Simulation summary

Crystal & Space group & System & experiment & Theory & Result \\
\hline
Na$_2$ZrWN$_4$ & I-4 & gap: HSE06, wavelength: 589, thickness: 500 & - & r2SCAN with independent particles and HSE06's gap & high-frequency dielectric constant ε$_∞$ in the independent-particle approximation 5.25 \\
Sr$_2$NiIrO$_6$ & I4/m & - & - & DFT (r2SCAN) & calculated density 7.18 g cm⁻³; decomposition energy (negative if stable) -41 meV per atom; E$_{coh}$ 5.17 eV/atom \\
SmZn2 & Imma & - & - & DFT (PBE) & calculated density 7.42 g cm⁻³; decomposition energy (negative if stable) -34 meV per atom; total DOS at the Fermi energy 0.87 per eV per atom \\
Co$_2$(PO$_4$)F & I4$_1$/amd & - & - & DFT (r2SCAN) & average volume per atom 11.3 Å3/atom \\
ThNiAsN & P4/nmm & - & - & DFT (r2SCAN) & E$_f$ -1.30 eV/atom \\
NaMnF$_4$ & P2$_1$/c & - & - & hybrid DFT (HSE06) & calculated smallest valence-to-conduction band separation at the same k-point 3.99 eV \\
LaGa$_2$Ge$_2$ & P-3m1 & - & - & DFT (r2SCAN) & E$_f$ -0.49 eV/atom \\
Cs$_2$ZnPb & Cmcm & - & - & r2SCAN+rVV10 & calculated density 5.15 g cm⁻³; decomposition energy (negative if stable) -11 meV per atom; E$_{coh}$ 1.81 eV/atom \\
MoSi2-type Ti$_2$Pd & - & - & - & DFT (r2SCAN) & shear modulus μ 65.4 GPa; Young's modulus 172 GPa \\
cadmium sulfate & I4$_1$/amd & - & CdSO4 (Pmn21): formation enthalpy = -933.2 kJ/mol (powder, standard thermochemical table) & DFT (r2SCAN) & E$_f$ -1.49 eV/atom \\
CuFe7O12 & C2 & - & - & r2SCAN+U & net spin moment 0.35 μB per atom \\
cubic perovskite cesium strontium fluoride & - & - & - & hybrid DFT (HSE06) & calculated smallest valence-to-conduction band separation at the same k-point 8.31 eV; calculated density 4.19 g cm⁻³; decomposition energy (negative if stable) 6 meV per atom \\